Simulation summary

CrMnRbF6 (Imma, orthorhombic) was studied in PBE, where its site magnetic moment (max.) equals 4.09 μ_B, its magnetization equals 0.00 T and its energy change from FM to the most stable non-FM ordering equals -11 meV per magnetic atom.
Mn2KNS (I4mm, tetragonal) was studied in r2SCAN+rVV10, where its site magnetic moment (max.) equals 3.45 μ_B, its magnetization equals 0.00 T and its energy change from FM to the most stable non-FM ordering equals -570 meV per magnetic atom.
Within r2SCAN+U, NiCuCs2O4 (P4_2/m, tetragonal) is found to have a site magnetic moment (max.) of 1.80 μ_B, a magnetization of 0.25 T and an energy change from FM to the most stable non-FM ordering of 18 meV per magnetic atom.
Within r2SCAN, Be2Mn5P (I4/mcm, tetragonal) is found to have a site magnetic moment (max.) of 3.27 μ_B, a magnetization of 1.11 T and an absolute DOS spin polarization at E_F of 19 %.
CrMnGeO6 (C2/m, monoclinic) was studied in r2SCAN+U (remark: the magnetic order is undecided), where its site magnetic moment (max.) equals 2.55 μ_B, its magnetization equals 0.00 T and its energy change from FM to the most stable non-FM ordering equals -0.5 meV per magnetic atom.
nine-layer rhombohedral barium ruthenate was studied in PBE, where its site magnetic moment (max.) equals 0.62 μ_B, its magnetization equals 0.00 T and its absolute DOS spin polarization at E_F equals 16 %. Experimentally, BaRuO3 (3C cubic perovskite, Pm-3m) has a saturation moment per atom of 0.16 μB.
Sn2Pt2MnTa (I-42d, tetragonal) was studied in PBE, where its site magnetic moment (max.) equals 3.98 μ_B, its magnetization equals 0.38 T, its absolute DOS spin polarization at E_F equals 100 % and its energy change from FM to the most stable non-FM ordering equals 71 meV per magnetic atom.
NbI3 (C2/m) was studied in r2SCAN+rVV10, where its site magnetic moment (max.) equals 1.14 μ_B, its magnetization equals 0.00 T and its energy change from FM to the most stable non-FM ordering equals -45 meV per magnetic atom.
Li7CuO11 (Cm, monoclinic) was studied in PBE, where its site magnetic moment (max.) equals 0.39 μ_B, its magnetization equals 0.19 T, its absolute DOS spin polarization at E_F equals 58 % and its energy change from FM to the most stable non-FM ordering equals 0.0 meV per magnetic atom.
Within r2SCAN, Mn5Ge3N8 (P-4) is found to have a site magnetic moment (max.) of 3.70 μ_B, a magnetization of 0.19 T, an absolute DOS spin polarization at E_F of 100 % and an energy change from FM to the most stable non-FM ordering of -260.4 meV per magnetic atom.
ZrTiF6 (Fm-3m) was studied in r2SCAN, where its site magnetic moment (max.) equals 1.27 μ_B, its magnetization equals 0.00 T and its energy change from FM to the most stable non-FM ordering equals -18.5 meV per magnetic atom.
Within r2SCAN, MnTaO2N (Cc) is found to have a site magnetic moment (max.) of 4.02 μ_B, a magnetization of 0.00 T and an energy change from FM to the most stable non-FM ordering of -62 meV per magnetic atom.
Within r2SCAN+U+rVV10, VAgOF5 (P4, tetragonal) is found to have a site magnetic moment (max.) of 0.38 μ_B, a magnetization of 0.00 T and an energy change from FM to the most stable non-FM ordering of -40 meV per magnetic atom.
Within r2SCANh, ZnFeRbAs2 (I-4m2, tetragonal) is found to have a site magnetic moment (max.) of 3.47 μ_B and a magnetization of 0.00 T.
Within r2SCAN, vanadium dioxide (VO2) (Pbcn, orthorhombic) is found to have a site magnetic moment (max.) of 0.85 μ_B, a magnetization of 0.40 T, an absolute DOS spin polarization at E_F of 100 % and an energy change from FM to the most stable non-FM ordering of 24 meV per magnetic atom.
Ac4Cu3RhO12 (C2/m) was studied in r2SCAN (remark: the magnetic order is undecided), where its site magnetic moment (max.) equals 0.66 μ_B, its magnetization equals 0.10 T and its absolute DOS spin polarization at E_F equals 68 %.
Within r2SCAN+U, Rb3NiO6 (P-1, triclinic) is found to have a site magnetic moment (max.) of 0.77 μ_B, a magnetization of 0.06 T and an energy change from FM to the most stable non-FM ordering of -2 meV per magnetic atom.
Mn2CrO6 (P42/mnm) was studied in PBE, where its site magnetic moment (max.) equals 2.29 μ_B, its magnetization equals 0.27 T, its absolute DOS spin polarization at E_F equals 87 % and its energy change from FM to the most stable non-FM ordering equals -81 meV per magnetic atom.
Within r2SCAN, Li3Ni4MnO8 (C2/m) (remark: the magnetic order is undecided) is found to have a site magnetic moment (max.) of 2.53 μ_B, a magnetization of 0.00 T, an absolute DOS spin polarization at E_F of 100 % and an energy change from FM to the most stable non-FM ordering of -75 meV per magnetic atom.
Within r2SCAN+U, CoMgO2 (I-42d, tetragonal) is found to have a site magnetic moment (max.) of 2.46 μ_B, a magnetization of 0.00 T and an energy change from FM to the most stable non-FM ordering of -45.1 meV per magnetic atom.
ScMn6GaGe5 (P-6m2) was studied in r2SCAN, where its site magnetic moment (max.) equals 2.54 μ_B, its magnetization equals 0.00 T, its absolute DOS spin polarization at E_F equals 0.0 % and its energy change from FM to the most stable non-FM ordering equals -10 meV per magnetic atom.
Within r2SCAN, ZrLaSb (I4/mmm, tetragonal) is found to have a site magnetic moment (max.) of 0.21 μ_B, a magnetization of 0.00 T, an absolute DOS spin polarization at E_F of 0.0 % and an energy change from FM to the most stable non-FM ordering of -6 meV per magnetic atom.
Within PBE, MnBO3 (R-3) is found to have a site magnetic moment (max.) of 3.99 μ_B, a magnetization of 0.26 T and an energy change from FM to the most stable non-FM ordering of -36 meV per magnetic atom.
NpAu2Ge2 (I4/mmm) was studied in r2SCAN, where its site magnetic moment (max.) equals 3.95 μ_B, its magnetization equals 0.00 T, its absolute DOS spin polarization at E_F equals 0.0 % and its energy change from FM to the most stable non-FM ordering equals -15 meV per magnetic atom.